PBEsol run on HfTiCu in P4/nmm, tetragonal, +0.75% biaxial strain in the (110) plane finished: volume = 16.5 Å³ per atom
LDA run on WSi2 in Pnma, orthorhombic, -1.6% biaxial strain in the (001) plane finished: volume = 13.6 Å³ per atom; vs expt.: unstrained WSi2 (I4/mmm): volume = 13.48 Å³/atom (diffraction)
PBEsol run on Nb3Co in P4/mmm, tetragonal finished: volume = 15.6 Å³ per atom
r2SCAN run on MgVO3 in Cmcm, orthorhombic, -3% biaxial strain in the (010) plane finished: volume = 13.4 Å³ per atom; vs expt.: unstrained MgVO3 (Cmmm): volume = 13.88 Å³/atom (diffraction)
PET-OMat-S (machine-learned potential) run on Sc3Au5 in P4/mmm, tetragonal finished: volume = 19.0 Å³ per atom
PBEsol run on Rb3KCu2Sb2 in Pm, monoclinic finished: volume = 34.1 Å³ per atom
SevenNet-0 (machine-learned potential) run on Ti6O in P-31c, trigonal finished: volume = 15.3 Å³ per atom; vs expt.: volume = 15.49 Å³/atom (diffraction)
PBEsol run on PbGe4SiN8 in I-4, -1.6% uniaxial strain along [001] finished: volume = 11.9 Å³ per atom
PBEsol run on TaNb2Mo3 in P2/m, monoclinic, -0.5% biaxial strain in the (001) plane finished: volume = 16.2 Å³ per atom
rVV10 run on C14N2H6TeSe in P1, triclinic (remark: doubtful: the cell isn't fully relaxed) finished: volume = 12.0 Å³ per atom
PET-OMat-S (machine-learned potential) run on PbHgSSe in P3m1, trigonal finished: volume = 33.2 Å³ per atom
PET-OMAD-S (machine-learned potential) run on AuZn5 in P21/m (remark: doubtful: it relaxed to a cell whose proportions differ from the given one's by over 8%) finished: volume = 14.4 Å³ per atom
PBEsol run on C15 TaCo2 in Fd-3m, cubic finished: volume = 12.2 Å³ per atom; vs expt.: volume = 12.59 Å³/atom (diffraction)
PBEsol run on Pd4Cu3Ga in Cmmm, orthorhombic, Cmmm order with 33% unlike pairs finished: volume = 13.2 Å³ per atom
HSEsol run on Y4Al5Zn in Amm2, orthorhombic, +1% uniaxial strain along [100] finished: volume = 21.9 Å³ per atom
r2SCAN run on RuCu3Ga5 in I-4m2, tetragonal, at 20 GPa finished: volume = 13.6 Å³ per atom
SevenNet-0 (machine-learned potential) run on Hf6ZnBi2 in P-62m, hexagonal finished: volume = 22.3 Å³ per atom
EDIP (force field) run on 8H-SiC in P63mc, -1.6% biaxial strain in the (11-20) plane finished: volume = 10.1 Å³ per atom; vs expt.: unstrained SiC (8-layer polytype, P63mc): volume = 10.34 Å³/atom (diffraction)
TM run on Ba2PtNiS6 in Fm-3m, cubic, at 1 GPa finished: volume = 20.7 Å³ per atom
PBEsol run on Co2FeSi in Fm-3m, cubic, +3% uniaxial strain along [111] finished: volume = 10.8 Å³ per atom
r2SCAN run on Ir4AgGa3 in P4/mmm, tetragonal finished: volume = 14.3 Å³ per atom
r2SCAN run on Al7P2As3Bi2 in R3m, rhombohedral finished: volume = 24.5 Å³ per atom
r2SCAN+rVV10+SOC run on C3H9ClSi in P21/m, monoclinic finished: volume = 10.8 Å³ per atom; vs expt.: volume = 11.72 Å³/atom (157 K, diffraction)
r2SCAN+D3(BJ)-ATM run on BaOsF6 in R-3m, rhombohedral, at 2.5 GPa finished: volume = 14.1 Å³ per atom
PBEsol run on Ni2AgCu2Al5 in C2/m, -2.4% biaxial strain in the (010) plane finished: volume = 13.4 Å³ per atom
PET-OMat-S (machine-learned potential) run on Ba2LaCoO6 in Fm-3m, +2% biaxial strain in the (001) plane finished: volume = 15.4 Å³ per atom
PBEsol run on Pb2Cd4Se3Te3 in Cm, monoclinic finished: volume = 32.0 Å³ per atom
HSE06 run on CoCu5Al4 in P3m1, trigonal (remark: doubtful: the run may have ended in a false, metastable or unconverged electronic or spin state) finished: volume = 13.6 Å³ per atom
MACE-MPA-0 (machine-learned potential) run on Zr2SiC in P63/mmc, -0.5% biaxial strain in the (0001) plane finished: volume = 16.1 Å³ per atom
LDA run on ZrOTe in P63mc finished: volume = 18.7 Å³ per atom
PBEsol run on K2AuCuSe2 in C2/m, monoclinic, +0.75% biaxial strain in the (010) plane finished: volume = 31.0 Å³ per atom
r2SCAN run on Cr4AgZnO8 in F-43m finished: volume = 10.8 Å³ per atom